Calculated properties

Q: What does G0W0 from r2SCAN give for monoclinic Cu<sub>2</sub>GeS<sub>3</sub> (at the r2SCAN geometry)?
A: The theoretical E<sub>g</sub> (direct) is 1.02 eV.
When Cu2GeS3 (Cc) is measured, the band gap is 1.65 eV (powder, 295 K, quantum-efficiency edge).

Q: What does GW (G0W0 from r2SCAN) give for tetragonal Ag<sub>3</sub>SbS<sub>4</sub> (I-42m, #121)?
A: The theoretical E<sub>g</sub> (direct) is 1.26 eV, the theoretical band gap with SOC is 1.22 eV and the theoretical direct band gap with SOC is 1.22 eV.

Task: estimate the GW (G0W0 from r2SCAN) result for tetragonal Sr<sub>6</sub>Cu<sub>3</sub>N<sub>5</sub> (P4<sub>2</sub>mc, #105).
Answer: theoretical E<sub>g</sub> (direct) 1.57 eV, theoretical band gap with SOC 1.44 eV and theoretical direct band gap with SOC 1.57 eV

Task: estimate the evGW0 result for orthorhombic Ag<sub>8</sub>SnSe<sub>6</sub> (at the r2SCAN geometry) (remark: it relaxed far from the starting structure).
Answer: theoretical E<sub>g</sub> (direct) 0.98 eV
In experiments on it, the optical gap is 0.83 eV (β', 295 K, absorption edge).